PBE0 run on CuBSSe in I2_12_12_1 finished: calculated minimum direct band gap = 3.281 eV
PBEsol run on V3ZnCu in I4mm finished: compression modulus = 171 GPa
r²SCAN run on Ga3AlSb3As in Cm finished: calculated energy band gap = 0.61 eV
PBEsol run on Mg2GaSbN4 in Pmn2_1 (remark: doubtful) finished: hole effective mass (harmonic mean over directions) = 0.574 m0
vdW-DF-cx run on TaNi2As2 in P-3m1 finished: formation energy = -0.19 eV per atom
HSE06 run on LaIrIn2 in Cmcm finished: electronic density of states near the Fermi level (within about 0.4 eV) = 0.402 states/eV per atom
PBEsol run on BiSbOS2 in Ima2 (remark: doubtful) finished: ε∞ (isotropic average) = 15.18, long-wavelength refractive index n∞ averaged over polarisation directions = 3.897
HSE06 run on CGeSi6 in R3m (remark: doubtful: it includes the strain energy of another functional's geometry) finished: formation energy = 0.22 eV per atom
HSE06+D3(BJ) run on Sb3GaSe2S2Te2 in Cm finished: calculated energy band gap = 1.06 eV
BEEF-vdW run on AgCu2PS4 in Pmn2_1, +0.8% [010] uniaxial strain finished: energy difference ΔE with respect to the unstrained lattice = 0.212 meV per atom, uniaxial stress σ (positive in tension) = 0.499 GPa
HSE12s run on Ta2P3 in P-6m2 (remark: without LO-TO splitting) finished: highest optical phonon frequency at Γ = 561 cm⁻¹
HSEsol run on CdPdNiIn in F-43m finished: electronic density of states near the Fermi level (within about 0.2 eV) = 0.334 states/eV per atom, mean Fermi speed = 10.73 10⁵ m/s
SCAN run on KNbTe2 in P-6m2 finished: mean atomic volume = 27.9 Å^3/atom
HSEsol+SOC run on Mg2Cd2HgTe5 in R3m, -1.2% biaxial strain parallel to (0001) finished: calculated minimum direct band gap = 1.034 eV, energy difference ΔE with respect to the unstrained lattice = 2.281 meV per atom, mean in-plane stress σ∥ (positive = tensile) = -0.919 GPa
LDA run on Cu2Ga2Se3S in C2, at 4 GPa finished: calculated minimum direct band gap = 0.450 eV [observed: CuGaS0.5Se1.5 (alloy, I-42d) at ambient pressure: band gap 1.87 eV (experimental value quoted from Samanta)]
r²SCAN run on cubic antiperovskite Ca3GeO in Pm-3m finished: formation energy = -1.74 eV per atom
r²SCAN run on InAl3P3N in P3m1 finished: calculated energy band gap = 0.00 eV
PET-OMat-S (machine-learned potential) run on K2PtSe2 in Immm finished: mean atomic volume = 28.2 Å^3/atom
r²SCAN run on ferroelectric LiNbO3 in R3c, -1% biaxial strain parallel to (0001) finished: length of lattice vector a = 5.086 angstrom, unit-cell parameter c = 13.97 angstrom, density ρ = 4.708 g/cc, average distance from each atom to its closest neighbor = 1.905 angstrom, shortest Li–X distance (X in the first shell) = 2.022 angstrom, longest center-to-vertex distance in the Li coordination polyhedron = 2.227 angstrom [observed: unstrained LiNbO3 (R3c): density 4.63 g/cm³ (single crystal); unstrained LiNbO3 (trigonal, R3c): a = 5.148 Å (single crystal)]
HSE06 run on Pt2Sn in I4/mmm finished: electronic density of states near the Fermi level (within about 0.2 eV) = 0.287 states/eV per atom, mean Fermi speed = 12.40 10⁵ m/s
r²SCAN run on BeZn4Se3Te2 in Imm2 finished: hole effective mass (harmonic mean over directions) = 0.306 m0
PBEsol run on CaNiAg4 in P-6m2 finished: frequency of the lowest Γ-point optical mode (negative values denote imaginary frequencies) = 39.55 cm⁻¹
r²SCAN run on PdFeOTe in P4/nmm (remark: doubtful: it relaxed to a cell whose proportions differ from the given one's by over 8%) finished: mean atomic volume = 17.1 Å^3/atom
r²SCAN run on RbAlBrCl5 in P1 finished: highest Γ-point phonon frequency of the simulation cell = 504.8 cm⁻¹, ΔE_mix vs. P1 RbAlBr6 and P1 RbAlCl6 = -55.93 meV per atom